Simulation summary

With r²SCAN+D4, we obtain for Cd2O(SO4) in No. 12 a ΔEf of -1.46 eV per atom.

Calculations on Na2Lu2B2TeO10 in No. 14 with r²SCAN with independent particles and HSE06's gap yield a high-frequency dielectric constant ε∞ in the independent-particle approximation of 3.15, an Abbe number of 51.7, a variation of the optical absorption onset with polarisation of 0.16 eV and an α at λ = 589 nm of 0.00 per μm.

With r²SCAN+rVV10, we obtain for CdSb8As in No. 156 (no spin) an average volume per atom of 29.7 Å³ per atom.

With r²SCAN+rVV10, we obtain for NbMoO5Br in No. 8 an average volume per atom of 15.3 Å³ per atom.

With r2SCAN meta-GGA, we obtain for PdGeS in R3 an average volume per atom of 17.3 Å³ per atom.

With HSE06 with spin-orbit coupling where it matters, we obtain for inverse spinel zinc orthostannate in No. 74 an average electron effective mass of 0.27 m0. In experiments on Zn2SnO4 (Fd-3m), the electron mass is 0.23 m_e.

Calculations on B2 YCd with phonons alone in r²SCAN, at 300 K yield a r2SCAN electron mean free path at 300 K of 4.8 nm.

With r²SCAN+rVV10, we obtain for Bi2Br3Cl3 in No. 147 a net magnetization of 0.00 Bohr magnetons per atom.

Calculations on LaAuO2 in R-3m with r2SCAN meta-GGA yield a ΔEf of -2.34 eV per atom.

With anisotropic Eliashberg theory in PBEsol, we obtain for ZrTiAs in No. 139 a Tc (aniso. Eliashberg) of 0.0 K.

Calculations on KMg4As3 in R-3m with r²SCAN+rVV10 yield a calculated EP at the smallest direct gap of 1.84 eV and a calculated offset of the absorption edge above Eg of 0.44 eV.

With r2SCAN meta-GGA, we obtain for Mg3Rh4As in No. 123 an average volume per atom of 14.4 Å³ per atom.

Calculations on CaPtH2 in No. 123 with DFT (PBEsol) yield a logarithmic average phonon frequency ω_log of 23.4 meV, a clean-limit London penetration depth of 34 nm, a ξ0 (clean limit) of 1678 nm and a λep⟨(ħω)²⟩ of 2019 meV².

With r²SCAN+rVV10, we obtain for rubidium azide in No. 71 an incompressibility of 19 GPa. In experiments on RbN3 (I4/mcm), the bulk modulus is 24 GPa.

Calculations on PtGa in P213 (compare: structure) with RPBE yield a V0 (RPBE) of 15.68 Å³ per atom and a formation energy computed using the RPBE functional of -0.614 eV per atom. Measurements on it find a formation enthalpy of -114.6 kJ/mol, or -0.5939 eV/atom (298 K, direct synthesis calorimetry).

With DFT (PBEsol), we obtain for YRh2Zn3 in Cmm2 a frequency of the lowest Γ-point optical mode of 31 1/cm, an ω_max(Γ) without LO-TO splitting of 291 1/cm and a frequency of Y vibrating in phase with its periodic images of 105 1/cm.

Calculations on alpha-tin monosulfide in No. 62 with rev-vdW-DF2 yield a ΔEf of -0.54 eV per atom. Experimentally, it has a formation enthalpy of -100.4 kJ/mol (298 K, marked uncertain).

With r²SCAN, for the best-conducting or the mean polarisation, we obtain for cubic NaWO3 a lowest plasmon energy (best-conducting or mean polarization) of 2.58 eV.

With r2SCAN meta-GGA, we obtain for In2O2(CN2) in No. 164 a net magnetization of 0.00 Bohr magnetons per atom.

With r²SCAN+rVV10, we obtain for HgCd2 in I4/mmm an average volume per atom of 22.1 Å³ per atom.

With GW (G0W0@r²SCAN), we obtain for K2AuAs in Cmcm (start: r²SCAN) a calculated bandgap energy of 1.91 eV.

With DFT (PBEsol), we obtain for fresnoite (Ba2TiSi2O8) an average volume per atom of 14.5 Å³ per atom. Measurements on Ba2TiSi2O8 (P4bm) find a volume of 14.57 Å³/atom (diffraction).

Calculations on InAlS3 in Cc with HSE06+D3 yield an average volume per atom of 22.7 Å³ per atom.

Calculations on KPb3 in No. 221 with r2SCAN meta-GGA yield an average volume per atom of 31.9 Å³ per atom.

With r²SCAN+rVV10, we obtain for Na2MgSnS4 in No. 10 a net magnetization of 0.00 Bohr magnetons per atom.

Calculations on BaCu2Ga in P63/mmc with r2SCAN meta-GGA yield a net magnetization of 0.00 Bohr magnetons per atom.

Calculations on BeBC3N3 in R3m with r2SCAN meta-GGA yield a mass density of 1.16 g/cm³, a signed distance to the hull of all other phases (positive above) of 577 meV atom⁻¹ and an atomization energy per atom of 5.97 eV per atom.

With r2SCAN meta-GGA, we obtain for cadmium thioaluminate in No. 121 a net magnetization of 0.00 Bohr magnetons per atom.

With r²SCAN+rVV10, we obtain for tin(IV) fluoride in No. 139 an average volume per atom of 12.7 Å³ per atom. In experiments on it, the volume is 13.01 Å³/atom (diffraction).

With r2SCAN meta-GGA, we obtain for PtGe2O6 in No. 162 (temperature: 300, grain: 20) a r2SCAN Boltzmann-transport lattice thermal conductivity κl along the best-conducting direction at 300 K of 51.27 W/(m·K), a 300 K lattice thermal conductivity (LTC) in the lowest-κ direction from r2SCAN Boltzmann transport calculations of 48.78 W/(m·K), an anisotropy factor κ_lat(max)/κ_lat(min) at T = 300 K from the BTE with the r2SCAN meta-GGA of 1.05, a direction-averaged phonon thermal conductivity of the isotopically pure crystal at 300 K from the Boltzmann transport equation with r2SCAN of 51.29 W/(m·K), a mean relative phonon linewidth at 300 K (BTE, r2SCAN) of 0.6 % and a phonon MFP at 50% of cumulative κL at 300 K from the Boltzmann transport equation with r2SCAN of 145.6 nm.

Calculations on Li2MgSn3 in No. 164 with r2SCAN meta-GGA yield a net magnetization of 0.00 Bohr magnetons per atom.

With r2SCAN meta-GGA, we obtain for YAl2Si2 in No. 164 a mass density of 3.31 g/cm³, a signed distance to the hull of all other phases (positive above) of -14 meV atom⁻¹ and a DOS at EF of 0.31 per eV per atom.